With PBEsol, we obtain for a free-standing 2D crystal of FeI₂O₂Sr₂ an electron work function of 3.84 eV.
With PBEsol, we obtain for ScInN2 (space group P3m1) a C33 of 157.6 GPa and a C44 of 48.37 GPa.
With PBEsol+U, we obtain for rhombohedral Mg₄MnO₅ (space group R3̄m) (+0.8% [0001] uniaxial strain) a magnetic moment per atom of 0.50 μB/atom.
Calculations on trigonal AsIn₃Sb₂ (space group P3m1) (strained +2.25% in shear between [0001] and [112̄0]) with B3LYP (remark: doubtful: the run may have ended in a false, metastable or unconverged electronic or spin state) yield a calculated lowest direct band-gap energy E_dir of 0.525 eV.
With PBEsol, we obtain for tetragonal MnNiO₆Sr₂ (space group P4/mmm) a mass per unit volume of 5.931 g cm⁻³, an average nearest-neighbour interatomic distance of 2.028 Å, an a-axis lattice constant of 3.796 Å, a cell length c of 7.477 Å and an average distance from the Ni site to its 6 nearest neighbors of 1.895 Å.
Calculations on orthorhombic CdSSeZn (space group Pmm2) (+3.6% [010] uniaxial strain) with HSE06@PBE yield a calculated lowest direct band-gap energy E_dir of 1.841 eV. When Cd0.5Zn0.5S0.5Se0.5 (wurtzite, P63mc) is measured, the band gap is 2.45 eV (film, 300 K, optical transmission).
Calculations on cubic O₂Ti (space group Fd3̄m) ((001) plane strained biaxially by -2.4%) with PBE yield a calculated VBM–CBM gap of 3.33 eV. As measured, unstrained O2Ti (anatase, I41/amd) has a band gap of 3.25 eV.
Calculations on rhombohedral Ga₂InO₆Sc (space group R3) with WC (remark: doubtful: it includes the strain energy of another functional's geometry) yield a formation energy of -2.22 eV/atom.
Calculations on tetragonal O₂Zr ([100] axis strained by +2%, remaining dimensions unchanged) with HSE06@PBE yield a calculated VBM–CBM gap of 5.91 eV. In the lab, unstrained O2Zr (tetragonal, P42/nmc) shows a band gap of 5.8 eV.
Calculations on rhombohedral BBe₂F₂KO₃ (space group R32) (at a pressure of 10 GPa) with r2SCAN yield a calculated lowest direct band-gap energy E_dir of 8.937 eV. Experimentally, BBe2F2KO3 (R32) at ambient pressure has an optical gap of 9.7 eV (7 K, lowest).
With PBEsol, we obtain for CsCl-type ZnZr a mean atomic volume of 17.9 Å3/atom. When ZnZr (Pm-3m) is measured, the volume is 18.56 Å³/atom (diffraction).
With PBE, we obtain for defect chalcopyrite CdGa₂S₄ (+1.5% [100] uniaxial strain) a calculated VBM–CBM gap of 2.34 eV. In experiments on unstrained CdGa2S4 (defect chalcopyrite, I-4), the band gap is 3.44 eV (298 K).
With PBE, we obtain for orthorhombic ordered Zr₀.₅Ti₀.₅O₂ (space group Pmn2₁) a calculated lowest direct band-gap energy E_dir of 3.374 eV. As measured, Zr0.5Ti0.5O2 (alloy, Pbcn) has a band gap of 3.65 eV (diffuse reflectance at room temperature).
Calculations on orthorhombic ordered Ta₀.₅Nb₀.₅P (space group Imm2) ((100) plane strained biaxially by +3%) with PBE yield a mean atomic volume of 16.5 Å3/atom.
With PBE, we obtain for orthorhombic GeNi₃PdSi (space group Pmma) a D(E) averaged from about 0.4 eV below to about 0.4 eV above E_F of 0.578 states/eV per atom.
Calculations on cubic perovskite F₃KMn (space group Pm3̄m) ((001) plane strained biaxially by -2%) with PET-OMat-S (machine-learned potential) yield a mean atomic volume of 15.1 Å3/atom. When unstrained F3KMn (Pm-3m) is measured, the volume is 14.70 Å³/atom (298 K, diffraction).